* monoclinic ordered Ga0.5Al0.5N in Cm: PBE energy of formation -0.9 eV per atom
* tetragonal Hf1 O6 Sn1 Sr2 in P4/mcc: PBE (remark: doubtful: it includes the strain energy of another functional's geometry) energy of formation -2.7 eV per atom
* monoclinic Re1 W7 in C2/m: LDA (remark: doubtful: it includes the strain energy of another functional's geometry) energy of formation 0.0 eV per atom
* orthorhombic Mn1 O4 W1 in Cmmm: r2SCAN (remark: doubtful: it includes the strain energy of another functional's geometry) energy of formation -2.2 eV per atom [measured: Mn1 O4 W1 (P2/c): formation enthalpy = -1305 kJ/mol (powder, 298.15 K)]
* ScInTe3 in P3m1: r2SCAN+SOC (remark: doubtful: it includes the strain energy of another functional's geometry) energy of formation -0.7 eV per atom
* orthorhombic ordered TiSi0.5Ge1.5 in C222: revTPSS (remark: doubtful: it includes the strain energy of another functional's geometry) energy of formation -0.6 eV per atom
* B2 TiCu in Pm-3m, started as CsCl type: r2SCAN (remark: doubtful: it includes the strain energy of another functional's geometry) energy of formation -0.1 eV per atom [measured: TiCu (P4/nmm): formation enthalpy = -19.2 kJ/mol, or -0.0995 eV/atom (powder, high-temperature calorimetry)]
* RuVO4 in P-421m: PBE energy of formation -1.7 eV per atom
* hexagonal K1 O1 in P-62m: RPBE (remark: doubtful: it includes the strain energy of another functional's geometry) energy of formation -0.9 eV per atom [measured: K2O2 (Cmce): formation enthalpy = -495.8 kJ/mol, or -1.285 eV/atom (298 K)]
* tetragonal Ba2 O6 Pb1 Zr1 in P4/mmm: SCAN (remark: doubtful: it includes the strain energy of another functional's geometry) energy of formation -2.8 eV per atom
* Ta2NbCN2 in Pm: MS2 (remark: doubtful: it includes the strain energy of another functional's geometry) energy of formation -0.9 eV per atom
* trigonal Ag1 Sb1 Se1 Te1 in P3m1: PBE energy of formation -0.1 eV per atom